{"compound": "Ba3CoV2O9", "space_group": "#164", "system": "lattice parameters set to Ba3CoNb2O9 values", "method": "HSE", "highest spin magnetic moment among all atomic sites [μ_B]": 2.742}
{"compound": "Ga7AlTe2Se6", "space_group": "P3m1", "method": "HSE06+D3", "lattice parameter along the a axis [Å]": 3.838, "c-axis length [Å]": 33.17, "ρ [g cm⁻³]": 4.881, "average nearest-neighbor distance [Å]": 2.482, "min. Se–1NN distance [Å]": 2.466, "maximum distance from Se to its first-shell neighbors [Å]": 2.486}
{"compound": "TlAu2PO4", "space_group": "#121", "method": "SevenNet-0 (machine-learned potential)", "lowest q = 0 optical phonon frequency ν_opt (minus sign if imaginary) [cm-1]": -75.73}
{"compound": "wurtzite AlAs", "system": "+1% [0001] uniaxial strain", "method": "PBEsol+D3", "volume [Å3/atom]": 23.1, "experiment": "unstrained AlAs (F-43m): volume 22.67 Å³/atom (diffraction)"}